Calculated properties

When orthorhombic Rb₂SnO₂ [P2₁2₁2₁] is calculated with HSE06, the calculated minimum direct band gap is 3.03 eV and the calculated SOC-corrected band gap is 3.03 eV. We ran r²SCAN on tetragonal TaNi₇P₂ [I4/mmm] and found that its magnetization M is 0.00 μB per atom. When ZrTiO4 [I-4m2] is calculated with HSE06, the calculated energy gap is 3.73 eV. In the lab, ZrTiO4 (alloy, Pbcn) shows a band gap of 3.65 eV (diffuse reflectance at room temperature). We ran r²SCAN on tetragonal Cu₁₁Mg₂BeInSn₅Te₂₀ [I4̄] and found that its V/N is 29.1 Å^3/atom. When orthorhombic SrNdGaO₄ [Aem2] is calculated with r²SCAN, the shear modulus of elasticity is 81 GPa and the Young's modulus E is 205 GPa. When orthorhombic CsKAuTeCl [Cmc2₁] is calculated with r²SCAN, the magnetization M is 0.00 μB per atom. When triclinic Lu₈InAl₇O₂₄ [P1̄] is calculated with PBE0, the calculated energy gap is 7.74 eV. When orthorhombic Hf₂Nb₅Ga₃Al₂₀ [Cmmm] is calculated with r²SCAN, the formation energy per atom is -0.41 eV per atom. When a Be-for-Al substitution in trigonal AlSi₃C₃N [P3m1] is calculated with r2SCAN, against HSE06's band edges, the acceptor energy level EA measured from the top of the valence band is 0.43 eV, the deepest defect transition level, from the nearer of the VBM and CBM is 0.43 eV, the defect emission peak energy is 1.89 eV and the classical barrier for nonradiative carrier capture is 1.08 eV. When monoclinic Co₇MnAu₈O₁₆ [C2/m] is calculated with r2SCAN+U (remark: the magnetic order is undecided), the magnetization M is 0.12 μB per atom. When monoclinic Sr₂₄As₂₈Te₂₇ [Pm] is calculated with r2SCAN+rVV10, the calculated energy gap is 0.57 eV. When cubic SnGeClF₃ [P2₁3] is calculated with r2SCAN+rVV10, the formation energy per atom is -2.04 eV per atom.